First-principles data

Lead on the tin site (PbSn) (next to 6 Se) in TaSn$_2$SSe$_5$ in P3m1, #156 (1 in 8) was studied in HSE06+D3(BJ) (remark: doubtful: it includes the strain energy of another functional's geometry), where its energy of substitution equals 1.38 eV.

Within SevenNet-l3i5 (machine-learned potential), rutile vanadium dioxide(110) (9.6 Å film) is found to have a surface energy σ of 0.65 J m-2.

Within vdW-DF2, LaSO in Cmce, #64 is found to have an electron effective mass m* of 0.70 m₀.

Within hybrid DFT (HSE06), vanadium on the tellurium site (3-fold site) in digallium pentatelluride in I4/m, #87 (1 in 20) is found to have a calculated widest band gap in the vicinity of the Fermi level of 0.623 eV, a calculated energy gap between occupied and unoccupied states of 0.623 eV, a total spin moment per cell of 3 Bohr magnetons and a largest atomic spin magnetic moment of 2.642 Bohr magnetons. Measurements on Ga2Te5 (I4/m) find a smallest direct gap of 1.36 eV (film, optical absorption corrected for scattering).

Within vdW-DF2, neutral interstitial hydrogen ($\mathrm{H_{i}}$) in MgZr$_2$Pt$_2$ in P4/mbm, #127 (30-atom cell) is found to have an average DOS within approximately ±0.4 eV of the Fermi level of 0.636 states/eV per atom.

A (001) surface slab of Y$_2$CoAl$_4$Ge$_2$ (about 10 Å thick (on the ordered crystal's own axes), with Sc for the outermost Y) was studied in AM05, where its average DOS within approximately ±0.2 eV of the Fermi level equals 0.593 states/eV per atom.

Tantalum on the tin site (TaSn) in Ti$_3$Sn in Pm$\bar{3}$m, #221 (1 in 8) was studied in BLYP, where its average DOS within approximately ±0.4 eV of the Fermi level equals 1.419 states/eV per atom.

Within DFT (PBEsol), YNi$_4$Ga$_2$Al in R$\bar{3}$m, #166 is found to have an enthalpy of formation of -0.53 eV/atom.

Within HSEsol, Zr$_4$Ru(100) in I4/m, #87 (11.7 Å film) is found to have a WF of 3.66 eV.

A neutral arsenic vacancy (VAs) (site 2 of 3) in In$_5$AlAs$_3$Sb$_3$ in P3m1, #156 (36-atom cell, from the pure elements) was studied in vdW-DF2 (remark: doubtful: it includes the strain energy of another functional's geometry), where its E$_{form}$ equals 0.57 eV.

A neutral Pt vacancy (site 1 of 5) in Mg3Pt12Bi in P4/mmm (32-atom cell, from the pure elements) was studied in mBEEF (remark: doubtful: it includes the strain energy of another functional's geometry), where its E$_{form}$ equals 2.47 eV.

CrAl in Pnma was studied in BLYP (remark: doubtful), where its largest atomic spin magnetic moment equals 0.068 Bohr magnetons.